We ran HSE06 on O5Sr2Y2 [C2/m] and found that its density is 5.006 g/cm³, its mean distance to the nearest neighbour is 2.290 Å, its lattice constant a is 12.06 Å, its lattice constant b is 4.181 Å, its lattice constant c is 6.967 Å and its β of the conventional cell is 125.1 °. When Hf2O8SiSn [Cmmm] is calculated with LDA, the volume is 10.8 Å³/atom. We ran r2SCAN+rVV10 on Al4InN5 [R-3m] (at 4 GPa) and found that its computed smallest direct gap is 3.960 eV. Measurements on Al0.8In0.2N (alloy, P63mc) find a band gap of 4.44 eV (film, in the basal plane, 300 K, spectroscopic ellipsometry). When Ga2KLiS4 [I-4] is calculated with PBEsol, the elastic constant C13 is 26.51 GPa, the elastic constant C33 is 28.44 GPa, the elastic constant C44 is 18.87 GPa, the Poisson's ratio (Hill average) is 0.314, the longitudinal speed of sound in a polycrystal is 4.204 km/s and the transverse speed of sound in a polycrystal is 2.190 km/s. We ran optB86b-vdW on Ir2Si [P-62m] and found that its density of states within about 0.2 eV of the Fermi level is 0.863 states/eV per atom. We ran HSE06 on Hf2N3Na [P-3m1] ((0001) in-plane biaxial strain of +1%, no out-of-plane cell relaxation) and found that its lowest optical phonon at the zone centre (negative if imaginary) is 67.71 cm⁻¹. When CsBrF2 [P63/mmc] is calculated with PBEsol (remark: without LO-TO splitting), the highest zone-center phonon is 500 cm-1. When Al4GaN5 [I-4] is calculated with PET-MAD-S 1.6 (machine-learned potential), the shear modulus (Hill average) is 127.9 GPa, the Young's modulus (Hill average) is 314.5 GPa, the elastic constant C11 is 331.4 GPa, the elastic constant C12 is 105.0 GPa, the elastic constant C13 is 145.1 GPa and the elastic constant C33 is 292.8 GPa. We ran PET-OMat-S (machine-learned potential) on NiO8PtRu2 [Immm] (at the lattice parameters of Ru2PdPtO8) (remark: without LO-TO splitting) and found that its highest zone-center phonon is 680 cm-1. When AsBr2ClZn3 [Pm] is calculated with r2SCAN, the mean electronic relative permittivity is 4.503 and the long-wavelength refractive index (mean over directions) is 2.122. When GaTaTiW [F-43m] is calculated with rSCAN (remark: doubtful), the mean Fermi velocity is 1.872 10⁵ m/s. We ran PBEsol on LuRbS2 [P6_3/mmc] (at the lattice parameters of RbScS2) and found that its computed smallest direct gap is 2.609 eV. We ran PBEsol+D3 on As2AuCs4Cu [C2/m] and found that its volume is 32.5 Å³/atom. We ran r2SCAN on MoTaWZr [Pm] and found that its volume is 17.6 Å³/atom. When La4O4STe [Cmmm] is calculated with HSE06, the computed smallest direct gap is 3.421 eV. When Cu3TaSe3Te [R3m] is calculated with PBEsol, the elastic constant C33 is 71.84 GPa, the elastic constant C44 is 29.38 GPa, the highest zone-centre vibration of the computed cell is 276.8 cm⁻¹, the Poisson's ratio (Hill average) is 0.237, the longitudinal speed of sound in a polycrystal is 3.301 km/s and the transverse speed of sound in a polycrystal is 1.937 km/s. We ran r2SCAN+rVV10 on Na3Ag3Sb2 [R-3m] (-1% uniaxial strain along [0001]) and found that its computed smallest direct gap is 0.874 eV. When full-Heusler AlCo2Mn is calculated with r2SCAN+rVV10, the density of states within about 0.2 eV of the Fermi level is 0.554 states/eV per atom, the mean Fermi velocity is 1.893 10⁵ m/s, the spin polarisation near the Fermi level is 34.39 % and the largest spin moment on one atom is 2.894 μB. When BiCa2Sb2 [Immm] is calculated with optB88-vdW, the elastic Debye temperature is 180.7 K. We ran evGW0@PBEsol on F4La2Se2Sr [I4/mmm] (at the lattice parameters of SrLa2S2F4) and found that its computed band gap is 2.98 eV. We ran PBEsol on AuGaZn2 [R3m] (remark: doubtful) and found that its mean Fermi velocity is 11.62 10⁵ m/s. We ran r2SCAN on AgF6GaSn [P312] (ε_biax = -2% in the (11-20) plane) and found that its lowest optical phonon at the zone centre (negative if imaginary) is -53.69 cm⁻¹, its mean electronic relative permittivity is 2.903 and its long-wavelength refractive index (mean over directions) is 1.704. We ran PBEsol+D3(BJ) on S6SeSn4Te [R3m] and found that its bulk modulus is 44 GPa. When CdH5Rb3 [I4/mcm] is calculated with r2SCAN+D4, the formation energy is -0.27 eV/atom.